First-principles data

[PET-OMAD-S (machine-learned potential)] gamma-CuBr (space group F-43m), +1% uniaxial strain along [111]: minimum optical phonon frequency ω_min at the Γ point (imaginary modes negative) = 140.3 cm^-1
[rev-vdW-DF2] Sc2Ge2Te5 (space group #164), +0.75% equibiaxial strain in (0001): strain component in the direction normal to (0001) = -0.560 %
[DFT (PBE)] W2MoSi6 (space group #21), +0.8% equibiaxial strain in (100): V/N = 14 Å3/atom
[DFT (PBEsol)] YCo5 (space group P6/mmm): a-axis lattice constant = 4.827 Å, lattice constant c = 3.894 Å, crystallographic density Dx = 8.107 g cm⁻³, average distance from each atom to its closest neighbor = 2.460 Å, shortest center-to-vertex distance in the Y coordination polyhedron = 2.787 Å, distance from Y to its farthest first-shell neighbor = 3.101 Å; vs experiment: a = 4.942, c = 3.976 Å (diffraction), density 7.58 g/cm³ (CaCu5 type)
[HSE06@PBE] SnHfSi2O8 (space group #44), with the lattice vectors of SnGeSi2O8: theoretical lowest direct band-gap energy E_dir = 5.687 eV
[DFT (PBE)] wurtzite GaAs (space group P63mc): G_Hill = 38.83 GPa, polycrystalline Young's modulus (Hill) = 96.31 GPa, elastic modulus C11 = 119.5 GPa, elastic modulus C12 = 39.90 GPa, elastic modulus C13 = 25.10 GPa; vs experiment: GaAs (F-43m): shear modulus 47 GPa (polycrystal, 298 K); GaAs (zincblende, F-43m): Young's modulus 120 GPa
[PBE+D3] Al (space group Fm-3m): bulk modulus B0 = 84 GPa; vs experiment: bulk modulus 75 GPa (293 K)
[DFT (PBE)] W3Co20B6 (space group Fm-3m): V/N = 10 Å3/atom
[PBE+U] Er2Eu3Ga3 (space group P63/mcm): V/N = 29 Å3/atom
[HSE06@PBE] cadmium telluride (space group #186): theoretical band gap = 1.5 eV; vs experiment: CdTe (F-43m): band gap 1.45 eV (298 K)
[DFT (PBEsol)] ilmenite-type ZnGeO3 (space group R-3), at 3 GPa: V/N = 10 Å3/atom
[MACE-MPA-0 (machine-learned potential)] V5B2Si (space group #140), uniaxially strained by +2% along [110]: energy relative to the unstrained structure = 4.638 meV/atom, uniaxial stress (tension positive) = 6.549 GPa
[DFT (PBEsol)] Sr2RuNbO6 (space group #123), uniaxially strained by +1% along [001]: a-axis lattice constant = 5.583 Å, lattice constant c = 4.011 Å, crystallographic density Dx = 6.180 g cm⁻³, average distance from each atom to its closest neighbor = 2.134 Å, shortest center-to-vertex distance in the Ru coordination polyhedron = 1.998 Å, distance from Ru to its farthest first-shell neighbor = 2.005 Å
[DFT (PBE)] Ti2MnCo3 (space group Pmma): enthalpy of formation = -0.3 eV/atom
[DFT (PBE)] ScCu2GaO4 (space group #164): bulk modulus B0 = 138 GPa
[DFT (PBE)] Fe6PtNi5 (space group #123), uniaxially strained by -1.6% along [110]: magnetization M = 1.6 μB/atom